First-principles data

Bi2RuFeO6 [#25]; PBE+U (remark: doubtful); density of states within about 0.2 eV of the Fermi energy: 0.300 states/eV per atom; spin polarization P close to the Fermi level: -13.84 %; largest single-site spin moment (m_max): 3.975 μB
In4Se3S [P3m1], P3m1 order with 17% unlike pairs; PBE+D3(BJ); volume per atom: 28.3 Å3/atom
Lu2Ge2O5 [#164]; DFT (PBE) (remark: doubtful); volume per atom: 15.2 Å3/atom
Na2PdI6 [#139]; r2SCAN+rVV10; formation energy from the elements: -0.88 eV per atom
ordered Si0.1Ge0.9 [#8]; DFT (PBE); average distance from the Si site to its 4 nearest neighbors: 2.445 Å
ordered Ga0.5Al0.5Sb [#156]; GLLB-SC; theoretical electronic band gap: 0.69 eV
Ti5CN4 [#166], with the lattice vectors of Zr5CN4; DFT (PBEsol); density of states within about 0.2 eV of the Fermi energy: 0.566 states/eV per atom
HgCd2S2Se [#156]; PET-OMat-S (machine-learned potential); bulk modulus B: 49 GPa
ordered Hf0.5Zr0.5 [#8]; PET-MAD-S 1.6 (machine-learned potential); formation energy from the elements: -0.01 eV per atom
RbTlSnF6 [#156]; SevenNet-0 (machine-learned potential); formation energy from the elements: -2.49 eV per atom
CoNiSi4 [#12]; DFT (PBE); minimum first-shell distance around Si: 2.304 Å; longest Si bond length in the first coordination shell: 2.732 Å
Mg2Nb [Fddd]; DFT-LDA; density of states within about 0.4 eV of the Fermi energy: 0.801 states/eV per atom
Ti2CoCu [#6]; DFT (PBE) (remark: doubtful: it includes the strain energy of another functional's geometry); formation energy from the elements: -0.20 eV per atom
WC-type NbN [P-6m2], +2.25% biaxial strain in the (0001) plane, other dimensions held; DFT-LDA; density of states within about 0.2 eV of the Fermi energy: 0.137 states/eV per atom; strain energy Es: 27.25 meV per atom; mean in-plane stress σ∥ (positive = tensile): 17.37 GPa
Cr2AlBi [#4], (001) biaxial strain, ε = +1%; DFT-LDA; unit cell dimension a: 4.970 Å; lattice parameter b: 5.105 Å; lattice constant c: 4.899 Å; density: 9.084 g/cm3; nearest-neighbor distance averaged over all atoms: 2.529 Å; minimum first-shell distance around Bi: 2.588 Å
Mn4CoPtNi2 [#99]; PET-OMat-S (machine-learned potential); elastic stiffness c44: 102.0 GPa
ordered Cd0.5Hg0.5Te [#156]; DFT (PBEsol); unit cell dimension a: 4.596 Å; lattice constant c: 7.533 Å; density: 6.846 g/cm3; nearest-neighbor distance averaged over all atoms: 2.816 Å
HfMoN2 [P-6m2], -1% uniaxial strain along [1-100]; MACE-MPA-0 (machine-learned potential); volume per atom: 11.0 Å3/atom
WMo3O12 [Pm], -1% biaxial strain in the (001) plane; rev-vdW-DF2; longest W bond length in the first coordination shell: 2.028 Å; perpendicular strain ε⊥ along the (001) normal: 1.731 %
RuNi3Ge3Si [#6], (001) plane strained biaxially by +2.4%, remaining dimensions unchanged; SevenNet-0 (machine-learned potential) (remark: doubtful: it relaxed to a cell whose proportions differ from the given one's by over 8%); strain energy Es: 14.96 meV per atom; mean in-plane stress σ∥ (positive = tensile): 6.821 GPa
Ti3WIrCu5 [#38], pressurized to 8 GPa; DFT (PBEsol); volume per atom: 13.0 Å3/atom
La4FeCo3Si4 [#121]; PW91; net spin moment: 0.03 μ_B/atom
ordered Sc0.75Al0.25N [#166]; DFT (PBE); volume per atom: 10.8 Å3/atom
Co3Pd5Ni2 [#156], pressurized to 7.5 GPa; DFT (PBE); net spin moment: 0.84 μ_B/atom
ScGa2Al2N5 [R3m]; DFT (PBEsol); formation energy from the elements: -1.14 eV per atom
NaCaNiF6 [P-31c]; PBE+U; formation energy from the elements: -2.96 eV per atom
Fe2CoCu [#47]; DFT (PBEsol); net spin moment: 1.56 μ_B/atom
L10 PtPd; DFT (PBEsol); density of states within about 0.2 eV of the Fermi energy: 1.816 states/eV per atom
ordered W0.5Mo0.5N [#164], (0001) biaxial strain, ε = -1%; DFT (PBE); volume per atom: 10.0 Å3/atom
MgSO4 [Cmcm], +0.8% uniaxial strain along [010]; DFT (PBEsol); volume per atom: 11.1 Å3/atom [experiment: unstrained MgSO4 (Cmcm): volume 11.03 Å³/atom (300 K, diffraction)]
GeHf5N8 [#6]; DFT (PBE); average distance from the Hf site to its 4 nearest neighbors: 2.066 Å
TaVO5 [I4mm]; DFT (PBEsol) (remark: doubtful: the gap is so narrow that the bands may be crossed or inverted); theoretical Eg^dir: 0.099 eV